{"formula": "Li-Pt-Bi compound Li2PtBi", "sg": "#216", "case": "compare: mixture", "xc": "PBEsol", "GGA-PBEsol atomic volume [A^3/atom]": 16.95, "formation energy calculated with the PBEsol functional [eV/atom]": -0.523}
{"formula": "CdSn3P8", "sg": "R-3", "xc": "PBEsol", "modulus of rigidity [GPa]": 35, "elastic modulus (E) [GPa]": 91}
{"formula": "barium magnesium hydride (Ba2MgH6)", "sg": "#164", "xc": "r2SCAN+rVV10", "pressure coefficient of the mean refractive index [10⁻³ per GPa]": 11.29, "largest stress-optical coefficient [per TPa]": 3.5, "maximum M_2 (longitudinal acoustic mode) [10⁻¹⁵ s³/kg]": 3.89, "max. Brillouin FOM (n⁷p²/ρv) [10⁻⁹ m² s/kg]": 175.2}
{"formula": "ordered Hf0.5Zr0.5OSe", "sg": "#4", "xc": "r²SCAN", "density [g/cm^3]": 7.72, "E_hull (compound itself excluded from the hull) [meV per atom]": 70, "cohesive energy (E_coh) [eV/atom]": 6.42}
{"formula": "zirconium carbosulfide MAX phase", "sg": "#194", "xc": "r2SCAN+rVV10", "solar-weighted absorptance of a planar surface [%]": 46, "Q_LSP (−ε′/ε″) at 633 nm": 0.00, "optical reflectance for 633 nm light [%]": 48}
{"formula": "palladium platinum sulfide (PdPt3S4)", "sg": "#84", "xc": "HSE06", "computed minimum vertical gap between the valence and conduction bands [eV]": 1.33}
{"formula": "ClFHRb", "sg": "#46", "xc": "r²SCAN", "atomic volume [A^3/atom]": 21.9}
{"formula": "cesium hafnium rhenium oxide (CsHfReO6)", "sg": "#74", "xc": "r²SCAN", "magnetic moment per atom [μB per atom]": 0.00}
{"formula": "magnesium thioaluminate", "sg": "#121", "xc": "PBEsol", "computed minimum vertical gap between the valence and conduction bands [eV]": 2.96, "expt.": "MgAl2S4 (Pnma): optical gap 4.33 eV (at 13 K, by optical absorption, on a single crystal)"}
{"formula": "BLiS4Zn2", "sg": "#31", "xc": "G0W0@r2SCAN (with r2SCAN's spin-orbit coupling added)", "computed minimum direct band gap (G0W0+SOC) [eV]": 4.83, "computed energy difference between the lowest direct and fundamental quasiparticle gaps (G₀W₀ including spin–orbit coupling) [eV]": 0.09}
{"formula": "rubidium cadmium oxide (Rb6CdO4)", "sg": "#186", "xc": "HSE06", "computed band gap E_g [eV]": 2.69}
{"formula": "Na2MgSnS4", "sg": "P2/m", "xc": "r²SCAN", "r2SCAN-calculated ε_inf": 5.17}
{"formula": "Sr2GaO3Cl", "sg": "P4/nmm", "xc": "r²SCAN", "atomic volume [A^3/atom]": 15.7}
{"formula": "BNaO7P2", "sg": "#54", "xc": "r2SCAN+rVV10", "lowest optical phonon frequency at Γ [1/cm]": 43, "highest phonon frequency at Γ with the non-analytical term correction [1/cm]": 1324}
{"formula": "potassium copper vanadium selenide (K2CuVSe4)", "sg": "#70", "xc": "r²SCAN", "electron effective mass for density of states calculations [m0]": 2.436, "minimum directional electron effective mass [m0]": 1.41, "electron effective mass in the heaviest direction [m0]": 7.01, "energy separation to the next conduction band at the CBM [eV]": 0.06, "DOS effective mass m_d* for holes [m0]": 2.098, "lowest hole effective mass in any crystal direction [m0]": 0.795}
{"formula": "K2Pb2S3", "sg": "C2/c", "xc": "r²SCAN", "maximum phonon frequency ω_max at the Gamma point (no NAC) [1/cm]": 275, "wavenumber of the most intense infrared absorption band [1/cm]": 173, "relative contribution of the strongest band to the total infrared intensity [%]": 32, "I_IR of the most intense line [km/mol per formula unit]": 550, "total IR intensity per unit volume [km/mol per Å³]": 7.28}
{"formula": "lanthanum aluminum phosphide (LaAl3P4)", "sg": "#40", "xc": "r²SCAN", "atomic volume [A^3/atom]": 21.2}
{"formula": "zirconium nitride bromide", "sg": "#59", "xc": "r2SCAN+D4 with independent particles and r2SCAN+D4's gap, where absorption reaches 1 per μm", "E(α = 1 μm⁻¹) [eV]": 2.23}
{"formula": "cesium dibromochloride", "sg": "#129", "xc": "r2SCAN+rVV10", "density [g/cm^3]": 3.14, "cohesive energy (E_coh) [eV/atom]": 2.42}
{"formula": "lithium chloride (LiCl3)", "sg": "#12", "xc": "r2SCAN+rVV10", "computed band gap E_g [eV]": 1.92}
{"formula": "radium magnesium fluoride (Ra2MgF6)", "sg": "#139", "xc": "r²SCAN", "static dielectric constant": 11.4}
{"formula": "CaIn2Pb", "sg": "P4/mmm", "xc": "r2SCAN, for the best-conducting or the mean polarisation", "energy of the lowest-lying plasmon mode for the most conducting or the mean polarization [eV]": 11.80}
{"formula": "barium antimonide (Ba2Sb)", "sg": "#139", "xc": "r2SCAN, for the best-conducting or the mean polarisation", "photon energy at which the interband ε_2 reaches 1 for the best-conducting or the mean polarization [eV]": 0.34}
{"formula": "dipotassium oxide", "sg": "#225", "xc": "HSE06+D3", "E_form [eV/atom]": -1.18, "expt.": "formation enthalpy -363.3 kJ/mol (298 K, Kubaschewski thermochemical tables)"}